Calculations on Ca4YIn5 (P4/mmm) with DFT-r2SCAN yield a formation energy of -0.59 eV atom⁻¹.
With DFT-r2SCAN, we obtain for As substituting for S (next to 1 Re and 2 W) in a sheet of TaWReS6 (1 in 30) a work function φ of 5.79 eV.
With DFT-r2SCAN, we obtain for a Bi dopant on a Se site (BiSe) (site 4 of 5) in In2Se5 (P1, No. 1) (sublattice concentration 1/20) (remark: doubtful: it includes the strain energy of another functional's geometry) a substitutional energy of 0.85 eV.
With DFT-r2SCAN, we obtain for Mg2Co3CuO6 (Pm) (remark: not the ground state) an atomic volume of 9.5 Å³/atom.
With DFT-PBEsol, we obtain for a (100) film of AlAgZr (approx. thickness 11 Å, Pd instead of the outermost Ag) a work function φ of 3.96 eV.
With DFT-PBEsol, we obtain for Au4Rh (I4/m, No. 87) (remark: without LO-TO splitting) a highest optical phonon frequency at Γ of 162 cm-1.
With DFT-HSE06, we obtain for In substituting for V (site 1 of 3) in HfV3O8 (Pmmm) (1 in 9) an electronic density of states near the Fermi level (within about 0.4 eV) of 0.032 states/eV per atom, a spin polarization near the Fermi level of 100 %, a net spin magnetic moment per cell of 7 μB and a largest atomic spin magnetic moment of 0.959 μB.
With DFT-HSE06, we obtain for a neutral Te antisite on the As site (TeAs) (site 1 of 2) in Y6As3TeS2 (C2/m, No. 12) (36-atom supercell, elemental reference states) (remark: doubtful: it includes the strain energy of another functional's geometry) a defect formation energy of 1.19 eV.
With DFT (LDA), we obtain for a Zr dopant on a Pb site (ZrPb) in PbO2 (plumbic oxide) (Pnma, No. 62) (sublattice concentration 1/8) (remark: doubtful: it includes the strain energy of another functional's geometry) a substitutional energy of -7.46 eV.
With HSE12s, we obtain for the (001) surface of TlMnCl3 (thallium manganese trichloride) (Pnma, No. 62) (thickness t = 21.7 Å) a largest atomic spin magnetic moment of 4.630 μB.
Calculations on InAg12Au3 (P4/mmm, No. 123) with MS-B86bl yield an electronic density of states near the Fermi level (within about 0.4 eV) of 0.273 states/eV per atom.
With DFT-HSE06, we obtain for a Fe dopant on a Cd site (FeCd) in α-cadmium diphosphide (sublattice concentration 1/8) a unit-cell edge length a of 9.880 angstrom, a b-axis length of 5.407 angstrom, a c of 5.180 angstrom, an avg. dopant–NN distance (4 neighbors) of 2.472 angstrom and a change in average atomic volume of -1.733 %.
Calculations on a Ni dopant on a B site (NiB) in CuBC4N4 (copper(I) tetracyanoborate) (P-43m, No. 215) (sublattice concentration 1/4) with HSE12s yield a computed largest energy gap near the Fermi level of 3.789 eV, a computed electronic gap between occupied and empty levels of 0.000 eV, a net spin magnetic moment per cell of 1 μB and a largest atomic spin magnetic moment of 0.250 μB.
Calculations on CuPdPtFe (I-4m2, No. 119) with DFT-PBEsol yield an electronic density of states near the Fermi level (within about 0.4 eV) of 0.561 states/eV per atom, a spin polarization near the Fermi level of -41.80 % and a largest atomic spin magnetic moment of 3.189 μB.
Calculations on a P dopant on a Ge site (PGe) (site 2 of 3) in Ge2Si (C2221, No. 20) (sublattice concentration 1/32) with r2SCAN+SOC (remark: doubtful: it includes the strain energy of another functional's geometry) yield a substitutional energy of 0.46 eV.
Calculations on SnW3 (Pm-3n, No. 223) with DFT-HSE06 (remark: doubtful: it includes the strain energy of another functional's geometry) yield a formation energy of 0.40 eV atom⁻¹.
Calculations on Ni3CoMo2Si6 (Pm, No. 6) with SCAN+rVV10 (remark: doubtful: it includes the strain energy of another functional's geometry) yield a formation energy of -0.26 eV atom⁻¹.
Calculations on the (001) surface of LaAs2 (P21/c) (20.3 Å film) with DFT-PBEsol yield an EA of 3.47 eV.
Calculations on ZrI2Br (Amm2, No. 38) with rev-vdW-DF2 yield an electronic density of states near the Fermi level (within about 0.4 eV) of 0.603 states/eV per atom.
With DFT-HSE06, we obtain for the (100) surface of Ru3W (I4/mmm, No. 139) (thickness t = 5.7 Å) (remark: doubtful: it includes the strain energy of another functional's geometry) a surface energy σ of 3.53 J m-2.
Calculations on a Sc dopant on an Y site (ScY) in GaY2Te (R-3m, No. 166) (sublattice concentration 1/14) with DFT-r2SCAN yield an electronic density of states near the Fermi level (within about 0.4 eV) of 0.433 states/eV per atom.
In the lab, undoped YNbO4 (C2/c) shows a band gap of 4.4 eV (transmittance). Calculations on a Mn dopant on a Nb site (MnNb) in tetragonal yttrium orthoniobate (I41/a, No. 88) (sublattice concentration 1/10) with DFT-HSE06 yield a computed largest energy gap near the Fermi level of 3.706 eV, a computed electronic gap between occupied and empty levels of 3.706 eV, a net spin magnetic moment per cell of 2 μB and a largest atomic spin magnetic moment of 1.698 μB.
With DFT-PBEsol, we obtain for Zn substituting for In in Ag3In (P63/mmc) (1 in 6) an electronic density of states near the Fermi level (within about 0.4 eV) of 0.304 states/eV per atom.
With DFT-PBEsol, we obtain for rock-salt neptunium monosulfide a bulk modulus of 107 GPa.
Calculations on the (100) surface of Ta4MoC4 (I4/m) (10.4 Å film) with DFT-PBEsol yield a surface energy σ of 2.98 J m-2.
With DFT-HSE06, we obtain for the (100) surface of RuIr2Co (I4/mmm) (5.6 Å film) a magnetic moment per atom of 1.00 μ_B/atom.
Calculations on MnLiAgAsTe4 (I-4, No. 82) with DFT-HSE06 yield a magnetic moment per atom of 0.50 μ_B/atom.
Calculations on a neutral P monovacancy (VP) (4-fold site) in Pt7ScCa2P3 (I-4m2, No. 119) (26-atom supercell, elemental reference states) with optB86b-vdW (remark: doubtful: it includes the strain energy of another functional's geometry) yield a defect formation energy of 3.00 eV.
With DFT-r2SCAN, we obtain for the (10-10) surface of Co3Fe2Ge (P-3m1, No. 164) (thickness t = 10.3 Å) an average nearest-neighbor distance of 2.406 angstrom, a film thickness (nucleus to nucleus) of 9.271 angstrom and a minimum interatomic distance of 2.322 angstrom.
Calculations on the (11-20) surface of TiTa2NbMo4 (R-3m) (9.0 Å film) with r2SCAN+SOC (remark: doubtful: it includes the strain energy of another functional's geometry) yield a surface energy σ of 2.65 J m-2.
Calculations on a Sn dopant on a Zn site (SnZn) in Zn2AgLa (Fm-3m, No. 225) (sublattice concentration 1/16) with rMS-RPBEl yield an electronic density of states near the Fermi level (within about 0.4 eV) of 0.427 states/eV per atom.
Calculations on the (100) surface of NiYP2 (I-4m2, No. 119) (thickness t = 5.7 Å) with PBEsol+DMFT yield a largest screened d-shell local moment in the paramagnetic phase of 0.058 μB, a largest instantaneous d-shell moment m_inst of 0.998 μB and a quasi-particle mass in units of the bare band mass of 1.074.